formula & symmetry & case & observed & functional & remark & result \\
\hline
Mg2SnPCl3 & P4/mmm & - & - & DFT-PBE & - & a-axis lattice constant 5.440 Å; c lattice constant 5.636 Å; D$_{calc}$ 3.033 g/cm3; average nearest-neighbor distance 2.720 Å \\
Ba$_2$ZrSnO$_6$ & P4/mmm, no. 123 & +1.2% (110) biaxial strain & - & DFT-PBEsol & - & a-axis lattice constant 5.873 Å; c lattice constant 4.223 Å; D$_{calc}$ 6.621 g/cm3; average nearest-neighbor distance 2.248 Å; distance from barium to the closest atom in its first coordination shell 2.936 Å; d$_{max}$ from Ba to its first coordination shell 2.975 Å \\
AlB$_3$N$_4$ & Imm2, no. 44 & - & - & r2SCAN+rVV10 & - & a-axis lattice constant 2.633 Å; cell parameter along the b axis 12.77 Å; c lattice constant 4.692 Å; D$_{calc}$ 2.429 g/cm3; average nearest-neighbor distance 1.496 Å; distance from nitrogen to the closest atom in its first coordination shell 1.363 Å \\
4H-Ge & - & - & a = 3.99, c = 13.107 Å (4-layer polytype, powder X-ray diffraction refinement); Ge (α, Fd-3m): density 5.32 g/cm³ & DFT-PBE & - & a-axis lattice constant 4.073 Å; c lattice constant 13.35 Å; D$_{calc}$ 5.031 g/cm3; average nearest-neighbor distance 2.492 Å; minimum nearest-neighbour distance for Ge 2.488 Å \\
W$_2$Nb$_3$ & Fmmm, no. 69 & -1% (001) biaxial strain & - & DFT-PBEsol & - & a-axis lattice constant 3.172 Å; cell parameter along the b axis 4.485 Å; c lattice constant 23.21 Å; D$_{calc}$ 13.00 g/cm3; average nearest-neighbor distance 2.728 Å; distance from tungsten to the closest atom in its first coordination shell 2.701 Å \\
TiVO$_4$ & Pc, no. 7 & - & - & DFT-PBEsol & - & a-axis lattice constant 5.415 Å; cell parameter along the b axis 4.562 Å; c lattice constant 5.399 Å; D$_{calc}$ 4.479 g/cm3; average nearest-neighbor distance 1.854 Å; β angle of the conventional unit cell 115.2 ° \\
HfZr & P-6m2 & - & - & DFT-PBEsol & - & a-axis lattice constant 3.168 Å; c lattice constant 5.064 Å; D$_{calc}$ 10.18 g/cm3; average nearest-neighbor distance 3.123 Å; distance from zirconium to the closest atom in its first coordination shell 3.123 Å; d$_{max}$ from Zr to its first coordination shell 3.168 Å \\
ScGaO$_3$ & R32, no. 155 & -1% (0001) biaxial strain & - & DFT-PBE & - & a-axis lattice constant 5.158 Å; c lattice constant 14.23 Å; D$_{calc}$ 4.941 g/cm3; average nearest-neighbor distance 2.005 Å; distance from scandium to the closest atom in its first coordination shell 2.034 Å; d$_{max}$ from Sc to its first coordination shell 2.213 Å \\
In$_4$Se$_3$S & P3m1, no. 156 & - & - & PBE+D3(BJ) & - & a-axis lattice constant 3.997 Å; c lattice constant 16.48 Å; D$_{calc}$ 5.303 g/cm3; average nearest-neighbor distance 2.630 Å \\
ScInGa$_2$O$_6$ & R3, no. 146 & R3 configuration, 75% heteroatomic pairs & - & DFT-PBEsol & - & a-axis lattice constant 5.218 Å; c lattice constant 13.92 Å; D$_{calc}$ 6.000 g/cm3; average nearest-neighbor distance 2.005 Å \\
Sr$_2$AuSbS$_4$ & Pmmm, no. 47 & under 1.5 GPa pressure & - & DFT-PBEsol & - & a-axis lattice constant 4.058 Å; cell parameter along the b axis 5.574 Å; c lattice constant 8.182 Å; D$_{calc}$ 5.583 g/cm3; average nearest-neighbor distance 2.786 Å; Sr-site bond length averaged over the 6 nearest neighbours 2.853 Å \\
HfTiN2 & P4/mmm & -0.8% uniaxial strain along [110] & - & DFT-PBEsol & - & a-axis lattice constant 3.083 Å; c lattice constant 4.371 Å; D$_{calc}$ 10.17 g/cm3; average nearest-neighbor distance 2.170 Å; distance from nitrogen to the closest atom in its first coordination shell 2.170 Å; d$_{max}$ from N to its first coordination shell 2.190 Å \\
Ti$_6$CN$_5$ & P2/m, no. 10 & +0.8% (001) biaxial strain & - & DFT-PBEsol & - & a-axis lattice constant 5.215 Å; cell parameter along the b axis 3.006 Å; c lattice constant 7.274 Å; D$_{calc}$ 5.378 g/cm3; average nearest-neighbor distance 2.110 Å; distance from nitrogen to the closest atom in its first coordination shell 2.106 Å \\
Hf$_3$ZrSe$_8$ & P2/m, no. 10 & -0.75% (100) biaxial strain & - & PBE+D3(BJ) & - & a-axis lattice constant 6.085 Å; cell parameter along the b axis 7.394 Å; c lattice constant 6.393 Å; D$_{calc}$ 7.265 g/cm3; average nearest-neighbor distance 2.665 Å; distance from selenium to the closest atom in its first coordination shell 2.663 Å \\
CsLiO & Cmcm, no. 63 & - & - & DFT-PBEsol & doubtful & a-axis lattice constant 5.309 Å; cell parameter along the b axis 10.79 Å; c lattice constant 5.300 Å \\
Nb$_2$CN & P4/mmm, no. 123 & +0.5% (001) biaxial strain & - & DFT-r2SCAN & - & a-axis lattice constant 3.160 Å; c lattice constant 4.433 Å; D$_{calc}$ 7.945 g/cm3; average nearest-neighbor distance 2.216 Å; distance from carbon to the closest atom in its first coordination shell 2.216 Å; d$_{max}$ from C to its first coordination shell 2.235 Å \\
HfTaSi$_2$ & Pmm2, no. 25 & under 2.5 GPa pressure & - & DFT-r2SCAN & - & a-axis lattice constant 4.679 Å; cell parameter along the b axis 7.524 Å; c lattice constant 7.359 Å; D$_{calc}$ 10.66 g/cm3; average nearest-neighbor distance 2.607 Å; mean first-shell distance at the Hf site 2.892 Å \\
HfPdSe$_4$ & P2/m, no. 10 & - & - & rev-vdW-DF2 & - & a-axis lattice constant 5.881 Å; cell parameter along the b axis 3.752 Å; c lattice constant 6.168 Å; D$_{calc}$ 7.333 g/cm3; average nearest-neighbor distance 2.588 Å; β angle of the conventional unit cell 91.53 ° \\
perovskite caesium cadmium fluoride & - & - & a = 4.47 Å, density 5.639 g/cm³ (perovskite (cubic), 298 K, X-ray) & DFT-PBE & - & a-axis lattice constant 4.559 Å; D$_{calc}$ 5.299 g/cm3; average nearest-neighbor distance 2.468 Å \\
MgScS$_2$I & I-4m2, no. 119 & +0.75% (001) biaxial strain & - & DFT-r2SCAN & - & a-axis lattice constant 4.301 Å; c lattice constant 14.63 Å; D$_{calc}$ 3.195 g/cm3; average nearest-neighbor distance 2.563 Å; distance from sulfur to the closest atom in its first coordination shell 2.434 Å; d$_{max}$ from S to its first coordination shell 2.474 Å \\
L12 TiZn$_3$ & Pm-3m, no. 221 & - & a = 3.958 Å (L1_2 (AuCu3 type)) & DFT-PBEsol & - & a-axis lattice constant 3.859 Å; D$_{calc}$ 7.048 g/cm3; average nearest-neighbor distance 2.729 Å \\
Ge$_2$Si$_3$C$_3$Sn$_2$ & R3m, no. 160 & +0.8% (0001) biaxial strain & - & DFT-PBE & - & a-axis lattice constant 3.656 Å; c lattice constant 45.09 Å; D$_{calc}$ 4.800 g/cm3; average nearest-neighbor distance 2.112 Å; distance from germanium to the closest atom in its first coordination shell 2.326 Å; d$_{max}$ from Ge to its first coordination shell 2.397 Å \\
Cs$_2$CuNiF$_6$ & P4/mmm, no. 123 & - & - & PBE+U & - & a-axis lattice constant 4.244 Å; c lattice constant 8.535 Å \\
Sn$_2$NbTiO$_6$ & I4mm, no. 107 & +3% (001) biaxial strain & - & DFT-PBEsol & - & a-axis lattice constant 5.759 Å; c lattice constant 7.860 Å; D$_{calc}$ 6.042 g/cm3; average nearest-neighbor distance 2.056 Å; distance from oxygen to the closest atom in its first coordination shell 1.863 Å; d$_{max}$ from O to its first coordination shell 2.049 Å \\